W₃Si₂O₁₂ (Pbcn, no. 60) was studied in r2SCAN+U, where its bulk modulus equals 87 GPa.
Sc₂Mg₁₄N₃ (P3̄m1, no. 164) was studied in GGA-PBEsol, where its bulk modulus equals 54 GPa.
YBiFe6(BO3)8 (P2) was studied in r2SCAN+U, where its bulk modulus equals 180 GPa.
ordered Ga₀.₅Al₀.₅Sb (I4̄2d, no. 122) was studied in r²SCAN, where its bulk modulus equals 55 GPa.
CrP (P6̄m2, no. 187) was studied in r²SCAN, where its bulk modulus equals 210 GPa.
Within r²SCAN, Ga3OCl5 (P-1) is found to have a bulk modulus of 7 GPa.
Mn₇FeNO₁₇ (P1, no. 1) was studied in r2SCAN+U, where its bulk modulus equals 139 GPa.
SrPb₃Cu₈O₈ (P1̄, no. 2) was studied in r2SCAN+U, where its bulk modulus equals 57 GPa.
BiZn4Sb7O16 (Pm) was studied in r2SCAN+rVV10, where its bulk modulus equals 58 GPa.
CdI2-type MgI2 (P-3m1) was studied in r2SCAN+rVV10, where its bulk modulus equals 18 GPa.
MgB₂ (Cmmm, no. 65) was studied in r²SCAN, where its bulk modulus equals 139 GPa. In experiments on MgB2 (hexagonal MgB2 (AlB2 type), P6/mmm), the bulk modulus is 155 GPa (powder, 300 K, synchrotron x-ray diffraction in diamond anvil cell).
Li3NbO4 (I-43m) was studied in r2SCAN+rVV10, where its bulk modulus equals 108 GPa.